{"compound": "PdCuZn₄", "space_group": "C2/m, No. 12", "method": "r²SCAN+D3(BJ)-ATM", "volume [Å³/atom]": 13.3}
{"compound": "ScGe", "space_group": "Cmcm, No. 63", "method": "HISS", "computed band gap [eV]": 0.00}
{"compound": "MnTe₂", "space_group": "P3̄m1, No. 164", "method": "LDA (VWN)", "density of states within about 0.2 eV of the Fermi level [states/eV per atom]": 0.679, "mean Fermi velocity [10⁵ m/s]": 3.885, "spin polarisation near the Fermi level [%]": 5.82, "largest spin moment on one atom [μB]": 3.247, "measured": "MnTe2 (cubic, Pa-3): ordered moment = 5 μB (for Mn, 4.2 K)"}
{"compound": "ordered Ga₀.₂₅Al₀.₇₅Sb", "space_group": "Cm, No. 8", "method": "SCAN", "computed smallest direct gap [eV]": 0.548}
{"compound": "Hf₄CN₃", "space_group": "Amm2, No. 38", "method": "DFT (PBEsol)", "density of states within about 0.2 eV of the Fermi level [states/eV per atom]": 0.685, "shear modulus (Hill average) [GPa]": 118.7, "Young's modulus (Hill average) [GPa]": 305.9, "Poisson's ratio (Hill average)": 0.289, "longitudinal speed of sound in a polycrystal [km/s]": 5.485, "transverse speed of sound in a polycrystal [km/s]": 2.987}
{"compound": "CdHg3Sn4Se4", "space_group": "P3m1", "method": "DFT (PBEsol)", "formation energy [eV/atom]": -0.23}
{"compound": "AlB2-type CaSi2", "space_group": "P6/mmm", "method": "BLYP", "remark": "without LO-TO splitting", "highest zone-center phonon [cm-1]": 356, "measured": "CaSi2 (layered Zintl phase, R-3m): highest zone-centre phonon = 415 cm⁻¹ (powder, Raman spectroscopy)"}
{"compound": "Hg2CuTi-type Ti₂CoGe", "method": "DFT (PBEsol)", "density [g/cm³]": 6.908, "mean distance to the nearest neighbour [Å]": 2.608, "lattice constant a [Å]": 6.023, "mean distance from the Ge site to its 8 nearest neighbours [Å]": 2.608}